Relaxed structures from a DFT study of Ca on Hf's site in HfZrO4 (Cmmm)

They can include metastable forms and reference structures, such as a clean host or a free molecule. Learned potentials proposed many of the starting structures, and made any amorphous part.

A periodic cell (CaHf11O48Zr12, charge -1, net moment 1 μB), relaxed in HSE06 with forces of up to 0.19 eV/Å left:
72
Lattice="6.855 -6.8707 0 -6.855 -6.8707 0 0 0 -9.7154" pbc="T T T"
O -1.334 -10.328 -9.694
O 1.327 -10.326 -9.694
O -4.641 -6.851 -9.709
O 4.635 -6.851 -9.709
Zr -0.004 -10.126 -8.101
O -3.42 -8.983 -8.095
O 3.413 -8.983 -8.094
O -0.004 -8.138 -8.1
Zr -3.414 -6.873 -8.127
Zr 3.409 -6.873 -8.126
O -0.004 -5.533 -8.096
O -3.412 -4.76 -8.101
O 3.405 -4.76 -8.101
Zr -0.004 -3.418 -8.088
O -0.004 -12.325 -7.905
O -0.005 -1.426 -7.914
O -1.338 -10.288 -6.499
O 1.331 -10.291 -6.5
O -2.089 -6.861 -6.461
O 2.082 -6.862 -6.462
O -4.776 -6.838 -6.503
Hf -0.003 -6.824 -6.46
O 4.769 -6.837 -6.503
O -1.346 -3.501 -6.457
O 1.339 -3.5 -6.457
Hf -3.421 -3.445 -6.481
Hf 3.414 -3.445 -6.481
Hf -0.004 -0.141 -6.386
O -0.004 -12.418 -4.859
Zr -0.004 -10.343 -4.862
O -3.463 -8.972 -4.877
O 3.455 -8.972 -4.877
O -0.003 -8.216 -4.891
Zr -3.427 -6.864 -4.856
Zr 3.42 -6.864 -4.856
O -3.472 -4.762 -4.859
O 3.463 -4.762 -4.859
O -0.003 -5.563 -4.836
Zr -0.003 -3.481 -4.844
O -0.004 -1.385 -4.815
O -1.343 -10.257 -3.26
O 1.335 -10.256 -3.26
O -2.091 -6.884 -3.263
O 2.084 -6.885 -3.263
O -1.354 -3.497 -3.257
O 1.347 -3.497 -3.257
Hf -0.004 -13.729 -3.195
Hf -3.43 -10.294 -3.245
Hf 3.423 -10.294 -3.245
O -4.749 -6.872 -3.245
Hf -0.004 -6.936 -3.239
O 4.741 -6.871 -3.245
O -0.003 -12.334 -1.764
O -0.004 -1.433 -1.805
O -0.003 -5.553 -1.66
Zr -0.004 -10.347 -1.632
O -3.423 -8.979 -1.619
O 3.416 -8.98 -1.62
O -0.005 -8.204 -1.603
Zr -3.443 -6.865 -1.607
Zr 3.435 -6.865 -1.606
O -3.432 -4.754 -1.63
O 3.424 -4.754 -1.63
Zr -0.003 -3.415 -1.638
O -2.06 -6.865 -0.01
O 2.053 -6.865 -0.01
Hf -0.003 -6.804 -0.037
Hf -3.424 -3.439 -0.006
O -1.338 -3.43 -0.004
O 1.33 -3.429 -0.004
Hf 3.417 -3.439 -0.005
Ca -0.003 -0.084 -0.02

A periodic cell (CaHf11O48Zr12, charge +2, net moment 2 μB), relaxed in HSE06 with forces of up to 0.20 eV/Å left:
72
Lattice="6.855 -6.8707 0 -6.855 -6.8707 0 0 0 -9.7154" pbc="T T T"
O -1.302 -10.373 -9.667
Hf -3.407 -10.3 -9.71
O 1.338 -10.344 -9.69
O -2.077 -6.869 -9.658
O 2.014 -6.869 -9.668
Hf -3.406 -3.418 -9.711
O 1.332 -3.365 -9.7
O -1.296 -3.33 -9.676
O 0.009 -13.126 -8.063
Zr 0.031 -10.092 -8.101
O -3.389 -8.977 -8.084
O 3.381 -8.966 -8.082
O -0.006 -8.168 -8.089
Zr -3.525 -6.866 -8.109
Zr 3.438 -6.865 -8.1
O -0.006 -5.568 -8.106
O -3.388 -4.755 -8.096
O 3.378 -4.765 -8.093
Zr 0.032 -3.643 -8.105
O 0.01 -0.717 -8.017
O -1.295 -10.397 -6.525
O 1.333 -10.365 -6.505
Hf -3.406 -10.31 -6.483
O -2.099 -6.865 -6.497
O 2.04 -6.865 -6.484
Hf -3.407 -3.434 -6.484
O -1.297 -3.357 -6.53
O 1.334 -3.386 -6.51
O -4.833 -6.852 -6.417
Hf -0.054 -6.854 -6.443
O 4.76 -6.855 -6.437
Hf 6.789 -6.838 -6.055
O -3.416 -8.977 -4.878
O -0.002 -8.182 -4.886
Zr -3.355 -6.868 -4.871
Zr 3.274 -6.869 -4.909
O 0 -5.546 -4.881
O -3.418 -4.761 -4.877
Zr 0.008 -10.237 -4.84
O 3.468 -8.952 -4.846
O 3.471 -4.788 -4.844
Zr 0.008 -3.477 -4.846
O -0.022 -12.336 -4.711
O -0.014 -1.371 -4.744
O 1.35 -10.251 -3.258
O -1.323 -10.22 -3.259
O -2.058 -6.869 -3.254
O 2.067 -6.869 -3.252
O -1.329 -3.546 -3.273
O 1.355 -3.512 -3.269
Hf -3.412 -10.291 -3.24
O -4.66 -6.86 -3.225
Hf -0.017 -6.87 -3.236
O 4.796 -6.858 -3.228
Hf -6.635 -6.846 -3.166
Hf -3.411 -3.45 -3.24
O -0.046 -1.492 -1.954
O -0.028 -12.305 -1.831
Zr 0.007 -10.321 -1.632
O -3.388 -8.983 -1.611
O 3.441 -8.956 -1.643
O -0.003 -8.192 -1.622
Zr -3.361 -6.865 -1.56
O -0.004 -5.565 -1.615
O 3.437 -4.775 -1.633
O -3.386 -4.749 -1.601
Zr 0.007 -3.458 -1.649
Zr 3.275 -6.864 -1.525
Ca -0.098 -0.118 -0.349
Hf -0.051 -6.887 -0.059
O -4.681 -6.886 -0.027
O 4.593 -6.877 0

A periodic cell (CaHf11O48Zr12, charge +1, net moment 1 μB), relaxed in HSE06 with forces of up to 0.11 eV/Å left:
72
Lattice="6.855 -6.8707 0 -6.855 -6.8707 0 0 0 -9.7154" pbc="T T T"
O -1.335 -10.371 -9.692
O -2.217 -6.866 -9.706
O -5.252 -5.934 -8.842
O 0.563 -12.444 -8.121
Zr 0.002 -10.115 -8.128
O 3.406 -8.966 -8.095
O -3.469 -8.934 -8.129
O -0.071 -8.152 -8.101
Zr 3.366 -6.856 -8.125
O -0.053 -5.564 -8.109
O -3.333 -4.758 -8.091
O 3.375 -4.749 -8.107
Zr -0.004 -3.45 -8.094
Zr -3.29 -6.867 -7.956
O 0.035 -1.435 -7.937
O -1.331 -10.38 -6.552
O 1.33 -10.301 -6.523
Hf 3.432 -10.28 -6.472
O -4.742 -6.928 -6.456
Hf 0.055 -6.827 -6.452
O 4.795 -6.821 -6.539
O -1.345 -3.487 -6.463
O 1.334 -3.521 -6.464
Hf 3.403 -3.444 -6.485
O -2.082 -6.856 -6.423
O 2.094 -6.87 -6.449
Hf 0.001 -0.186 -6.389
O 0.042 -12.445 -4.902
Zr -0.015 -10.36 -4.886
O -3.432 -8.971 -4.875
O 3.467 -8.965 -4.86
O -0.006 -8.239 -4.914
Zr -3.516 -6.861 -4.861
Zr 3.499 -6.853 -4.872
O -3.478 -4.766 -4.869
O 3.461 -4.757 -4.87
O 0.002 -5.589 -4.839
Zr -0.016 -3.511 -4.849
O 0.022 -1.39 -4.838
O -1.343 -10.299 -3.264
O 1.322 -10.271 -3.27
Hf 0.088 -6.98 -3.264
O -2.04 -6.889 -3.329
O 2.112 -6.894 -3.289
O -1.365 -3.528 -3.261
O 1.345 -3.538 -3.271
Hf 3.416 -3.426 -3.257
Hf 0.015 -13.712 -3.21
Hf 3.412 -10.301 -3.248
O -4.702 -6.861 -3.193
O 4.767 -6.849 -3.236
O 0.053 -1.47 -1.883
Zr -3.191 -6.859 -1.791
O 0.043 -12.393 -1.714
O -0.07 -5.596 -1.67
Zr 0.001 -3.463 -1.658
Zr -0.001 -10.388 -1.636
O 3.43 -8.978 -1.636
O -3.468 -8.923 -1.601
O -0.088 -8.215 -1.615
Zr 3.405 -6.855 -1.627
O -3.468 -4.798 -1.594
O 3.413 -4.744 -1.636
Ca -0.185 -0.283 -0.097
Hf 3.433 -10.275 -0.008
O 1.33 -10.226 -0.006
O 2 -6.872 -0.025
Hf -0.032 -6.831 -0.047
O 4.575 -6.833 0
O -1.333 -3.383 -0.02
O 1.323 -3.448 -0.017
Hf 3.415 -3.447 -0.012

A periodic cell (CaHf11O48Zr12), relaxed in DD-RSH-CAM with forces of up to 0.20 eV/Å left:
72
Lattice="6.855 -6.8707 0 -6.855 -6.8707 0 0 0 -9.7154" pbc="T T T"
O -1.311 -10.356 -9.689
O -2.245 -6.87 -9.709
O 4.542 -6.83 -9.711
Hf -3.398 -3.414 -9.711
O -5.247 -6.212 -8.869
O 0.518 -12.497 -8.135
Zr 0.075 -10.214 -8.123
O 3.398 -8.954 -8.095
O -3.461 -8.929 -8.119
O -0.021 -8.207 -8.105
Zr 3.341 -6.848 -8.125
O -0.053 -5.589 -8.11
O -3.285 -4.703 -8.067
O 3.383 -4.735 -8.107
Zr 0.009 -3.462 -8.091
Zr -3.409 -6.804 -8.002
O -0.048 -1.478 -7.904
O -1.302 -10.385 -6.558
Hf -3.426 -10.29 -6.495
O 1.351 -10.269 -6.479
Hf 0.011 -6.859 -6.462
O -2.119 -6.841 -6.463
O 4.761 -6.815 -6.537
O 1.353 -3.516 -6.465
Hf -3.392 -3.402 -6.469
O -4.754 -6.921 -6.399
O 2.074 -6.864 -6.443
O -1.321 -3.494 -6.444
Hf -0.001 -0.132 -6.447
O 0.004 -12.432 -4.897
Zr -0.005 -10.357 -4.88
O -3.411 -8.97 -4.87
O -0.032 -8.227 -4.892
Zr -3.475 -6.853 -4.878
Zr 3.484 -6.843 -4.877
O -0.006 -5.587 -4.855
O -3.457 -4.751 -4.86
O 3.467 -4.746 -4.872
Zr 0.003 -3.488 -4.856
O 0.009 -1.375 -4.872
O 3.48 -8.951 -4.849
Hf -3.423 -10.296 -3.255
O -1.334 -10.294 -3.26
O 1.332 -10.273 -3.271
O -2.058 -6.873 -3.286
Hf 0.075 -6.944 -3.256
O 2.101 -6.876 -3.287
O -1.342 -3.514 -3.263
O 1.356 -3.529 -3.273
Hf 0.003 -13.731 -3.232
Hf 3.43 -10.283 -3.245
O -4.71 -6.857 -3.221
O 4.747 -6.851 -3.237
O 0.043 -1.464 -1.876
O 0.011 -12.381 -1.764
Zr -3.247 -6.845 -1.784
Zr 0.02 -3.452 -1.653
Zr 0.003 -10.397 -1.64
O 3.438 -8.971 -1.63
O -3.459 -8.926 -1.607
O -0.07 -8.212 -1.625
Zr 3.397 -6.851 -1.62
O -0.06 -5.596 -1.645
O -3.445 -4.778 -1.605
O 3.42 -4.733 -1.63
Ca -0.18 -0.243 -0.066
Hf -3.419 -10.293 -0.004
O 1.356 -10.265 -0.024
Hf -0.046 -6.873 -0.035
O 1.988 -6.868 -0.027
O -1.311 -3.394 -0.028
O 1.334 -3.434 -0.01

A periodic cell (CaHf11O48Zr12, charge -2), relaxed in DD-RSH-CAM with forces of up to 0.24 eV/Å left:
72
Lattice="6.855 -6.8707 0 -6.855 -6.8707 0 0 0 -9.7154" pbc="T T T"
Zr -0.002 -10.333 -8.088
O -3.423 -8.988 -8.095
O 3.42 -8.988 -8.095
O -0.006 -8.193 -8.093
Zr -3.433 -6.872 -8.119
Zr 3.421 -6.872 -8.12
O -0.001 -5.55 -8.093
O -3.43 -4.757 -8.095
O 3.416 -4.756 -8.096
Zr -0.003 -3.408 -8.086
O 0.004 -12.319 -7.917
O -0.006 -1.423 -7.918
O -1.346 -10.257 -6.462
O 1.339 -10.251 -6.461
Hf 3.423 -10.308 -6.476
O -4.736 -6.876 -6.477
O -2.092 -6.872 -6.463
Hf -0.004 -6.87 -6.482
O 2.085 -6.874 -6.463
O 4.729 -6.869 -6.478
Hf 6.851 -6.871 -6.494
O -1.347 -3.49 -6.462
O 1.339 -3.486 -6.461
Hf 3.424 -3.438 -6.477
O -0.003 -12.395 -4.859
Zr -0.002 -10.313 -4.858
O -3.457 -8.982 -4.859
O 3.455 -8.981 -4.859
O -0.007 -8.195 -4.859
Zr -3.426 -6.873 -4.858
Zr 3.42 -6.872 -4.859
O -0.003 -5.548 -4.859
O -3.461 -4.763 -4.86
O 3.452 -4.762 -4.859
Zr -0.005 -3.432 -4.859
O -0.006 -1.348 -4.859
O -1.347 -10.256 -3.257
O 1.34 -10.251 -3.256
O -2.09 -6.871 -3.255
O 2.085 -6.874 -3.255
O -1.347 -3.49 -3.257
O 1.34 -3.486 -3.258
O -4.738 -6.875 -3.241
Hf -0.002 -6.871 -3.237
O 4.73 -6.87 -3.241
Hf 6.852 -6.871 -3.223
Hf -3.431 -3.438 -3.244
Hf 3.424 -3.438 -3.241
O 0 -12.318 -1.802
O -0.007 -1.424 -1.801
Zr -0.003 -10.334 -1.632
O -3.422 -8.988 -1.623
O 3.421 -8.989 -1.624
O -0.007 -8.193 -1.626
Zr -3.43 -6.872 -1.602
Zr 3.424 -6.872 -1.6
O -0.002 -5.55 -1.626
O -3.429 -4.755 -1.623
O 3.417 -4.757 -1.623
Zr -0.003 -3.409 -1.633
O -1.337 -10.32 -0.001
O 1.33 -10.314 -0.002
Hf 3.425 -10.307 -0.001
O -4.623 -6.88 -0.002
O -2.064 -6.868 -0.002
Hf -0.005 -6.869 -0.001
O 2.055 -6.875 -0.003
O 4.615 -6.87 -0.001
Ca 6.85 -6.869 -0.002
O -1.336 -3.428 -0.002
O 1.329 -3.423 -0.002
Hf 3.423 -3.438 -0.002

A periodic cell (CaHf11O48Zr12, charge -1, net moment 1 μB), relaxed in DD-RSH-CAM:
72
Lattice="6.855 -6.8707 0 -6.855 -6.8707 0 0 0 -9.7154" pbc="T T T"
O -1.33 -10.316 -9.693
O 1.322 -10.314 -9.693
O -4.627 -6.856 -9.71
O 4.62 -6.856 -9.71
Zr -0.004 -10.114 -8.1
O -3.418 -8.984 -8.094
O 3.411 -8.984 -8.094
O -0.004 -8.133 -8.1
Zr -3.417 -6.872 -8.12
Zr 3.41 -6.872 -8.119
O -0.004 -5.536 -8.093
O -3.415 -4.758 -8.1
O 3.408 -4.758 -8.1
Zr -0.004 -3.421 -8.089
O -0.004 -12.325 -7.919
O -0.004 -1.433 -7.909
O -1.334 -10.282 -6.503
O 1.327 -10.283 -6.503
O -2.09 -6.86 -6.458
O 2.083 -6.86 -6.459
O -4.773 -6.848 -6.498
Hf -0.003 -6.822 -6.457
O 4.766 -6.848 -6.498
O -1.343 -3.495 -6.456
O 1.335 -3.495 -6.456
Hf -3.425 -3.445 -6.481
Hf 3.418 -3.445 -6.481
Hf -0.003 -0.146 -6.386
O -0.004 -12.422 -4.865
Zr -0.003 -10.346 -4.872
O -3.459 -8.976 -4.874
O 3.451 -8.976 -4.874
O -0.003 -8.212 -4.889
Zr -3.427 -6.865 -4.857
Zr 3.42 -6.865 -4.857
O -3.467 -4.76 -4.859
O 3.459 -4.76 -4.859
O -0.003 -5.564 -4.837
Zr -0.004 -3.485 -4.844
O -0.004 -1.384 -4.819
O -1.335 -10.264 -3.263
O 1.327 -10.263 -3.263
O -2.094 -6.884 -3.265
O 2.086 -6.885 -3.265
O -1.349 -3.494 -3.258
O 1.342 -3.493 -3.258
Hf -0.004 -13.722 -3.201
Hf -3.428 -10.297 -3.245
Hf 3.421 -10.297 -3.245
O -4.743 -6.871 -3.243
Hf -0.004 -6.933 -3.238
O 4.736 -6.871 -3.243
O -0.003 -12.335 -1.767
O -0.004 -1.431 -1.814
O -0.003 -5.553 -1.659
Zr -0.004 -10.349 -1.629
O -3.423 -8.983 -1.621
O 3.416 -8.983 -1.621
O -0.004 -8.198 -1.604
Zr -3.437 -6.866 -1.607
Zr 3.429 -6.865 -1.607
O -3.432 -4.752 -1.629
O 3.425 -4.752 -1.629
Zr -0.004 -3.414 -1.638
O -2.063 -6.863 -0.005
O 2.056 -6.863 -0.005
Hf -0.003 -6.8 -0.038
Hf -3.426 -3.44 -0.004
O -1.334 -3.429 -0.005
O 1.327 -3.429 -0.004
Hf 3.418 -3.44 -0.003
Ca -0.003 -0.096 -0.021

A periodic cell (CaHf11O48Zr12, charge +2, net moment 2 μB), relaxed in DD-RSH-CAM with forces of up to 0.25 eV/Å left:
72
Lattice="6.855 -6.8707 0 -6.855 -6.8707 0 0 0 -9.7154" pbc="T T T"
O -1.297 -10.371 -9.671
Hf -3.41 -10.311 -9.712
O 1.328 -10.339 -9.688
O -2.077 -6.87 -9.658
O 2.011 -6.87 -9.663
Hf -3.41 -3.424 -9.712
O -1.295 -3.361 -9.674
O 1.327 -3.394 -9.691
Zr 0.024 -10.077 -8.104
O -3.402 -8.984 -8.09
O 3.394 -8.969 -8.085
O -0.008 -8.159 -8.094
Zr -3.522 -6.869 -8.108
Zr 3.444 -6.869 -8.105
O -0.008 -5.581 -8.099
O -3.401 -4.755 -8.093
O 3.393 -4.77 -8.088
Zr 0.024 -3.662 -8.105
O -0.005 -13.111 -8.047
O -0.001 -0.677 -8.033
O -1.292 -10.381 -6.526
Hf -3.409 -10.309 -6.482
O 1.325 -10.349 -6.512
O -2.103 -6.869 -6.495
O 2.04 -6.869 -6.489
Hf -3.409 -3.433 -6.482
O -1.293 -3.365 -6.527
O 1.326 -3.396 -6.513
O -4.828 -6.864 -6.42
Hf -0.061 -6.866 -6.438
O 4.754 -6.866 -6.428
Hf 6.791 -6.861 -6.054
O -3.416 -8.983 -4.877
O 0.001 -8.186 -4.883
Zr -3.363 -6.87 -4.878
Zr 3.26 -6.87 -4.915
O 0.001 -5.553 -4.881
O -3.417 -4.757 -4.877
Zr 0.008 -10.249 -4.841
O 3.458 -8.951 -4.848
O 3.459 -4.79 -4.848
Zr 0.008 -3.485 -4.844
O -0.007 -12.357 -4.723
O -0.005 -1.375 -4.734
O -1.323 -10.223 -3.264
O 1.345 -10.239 -3.263
O -2.059 -6.87 -3.259
O 2.076 -6.87 -3.25
O -1.324 -3.525 -3.268
O 1.346 -3.509 -3.267
Hf -3.417 -10.294 -3.241
Hf -6.602 -6.865 -3.164
O -4.642 -6.868 -3.223
Hf -0.013 -6.872 -3.232
O 4.803 -6.868 -3.226
Hf -3.416 -3.447 -3.241
O -0.011 -12.286 -1.874
O -0.014 -1.472 -1.907
Zr 0.003 -10.312 -1.64
O -3.389 -8.991 -1.607
O 3.435 -8.958 -1.639
O -0.005 -8.184 -1.62
Zr -3.355 -6.869 -1.56
O -0.005 -5.562 -1.618
O 3.434 -4.781 -1.636
O -3.388 -4.748 -1.604
Zr 0.004 -3.441 -1.645
Zr 3.263 -6.869 -1.511
Ca 6.763 -6.905 -0.349
Hf -0.052 -6.875 -0.064
O -4.663 -6.875 -0.027
O 4.587 -6.873 -0.005

A periodic cell (CaHf11O48Zr12, charge +1, net moment 1 μB), relaxed in DD-RSH-CAM with forces of up to 0.21 eV/Å left:
72
Lattice="6.855 -6.8707 0 -6.855 -6.8707 0 0 0 -9.7154" pbc="T T T"
O -1.325 -10.359 -9.692
O -2.229 -6.865 -9.709
O -5.293 -5.937 -8.823
O 0.542 -12.452 -8.112
Zr 0.009 -10.102 -8.128
O 3.405 -8.969 -8.097
O -3.463 -8.933 -8.125
O -0.065 -8.146 -8.104
Zr 3.363 -6.857 -8.123
O -0.052 -5.566 -8.108
O -3.335 -4.757 -8.091
O 3.383 -4.746 -8.108
Zr 0 -3.448 -8.095
Zr -3.287 -6.86 -7.955
O 0.031 -1.433 -7.938
O -1.321 -10.369 -6.552
O 1.327 -10.296 -6.522
Hf 3.436 -10.284 -6.476
O -4.736 -6.926 -6.453
O 2.095 -6.87 -6.451
Hf 0.055 -6.827 -6.452
O 4.788 -6.832 -6.534
O -1.337 -3.483 -6.463
O 1.333 -3.516 -6.467
Hf 3.408 -3.446 -6.486
O -2.088 -6.859 -6.43
Hf -0.001 -0.194 -6.385
O 0.035 -12.45 -4.903
Zr -0.007 -10.361 -4.887
O -3.431 -8.974 -4.875
O 3.467 -8.97 -4.861
O -0.005 -8.233 -4.911
Zr -3.514 -6.863 -4.859
Zr 3.495 -6.857 -4.871
O -3.473 -4.766 -4.871
O 3.465 -4.756 -4.873
O 0.004 -5.589 -4.844
Zr -0.013 -3.512 -4.849
O 0.022 -1.389 -4.836
O -1.335 -10.298 -3.266
O 1.322 -10.277 -3.27
Hf 0.087 -6.974 -3.264
O -2.043 -6.889 -3.326
O 2.113 -6.892 -3.288
O -1.356 -3.526 -3.262
O 1.344 -3.537 -3.271
Hf 3.422 -3.431 -3.258
Hf 0.012 -13.714 -3.21
Hf 3.416 -10.304 -3.249
O -4.696 -6.86 -3.197
O 4.758 -6.852 -3.236
O 0.05 -1.468 -1.88
Zr -3.189 -6.862 -1.795
O 0.035 -12.393 -1.719
O -0.066 -5.595 -1.668
Zr 0.006 -3.458 -1.661
Zr 0.002 -10.389 -1.637
O 3.425 -8.983 -1.637
O -3.457 -8.927 -1.606
O -0.081 -8.209 -1.617
Zr 3.397 -6.856 -1.628
O -3.459 -4.799 -1.596
O 3.414 -4.742 -1.634
Ca -0.213 -0.285 -0.1
Hf 3.44 -10.279 -0.007
O 1.33 -10.239 -0.004
O 1.999 -6.867 -0.021
Hf -0.031 -6.826 -0.048
O 4.554 -6.842 -0.001
O -1.325 -3.384 -0.022
O 1.323 -3.443 -0.016
Hf 3.42 -3.443 -0.011
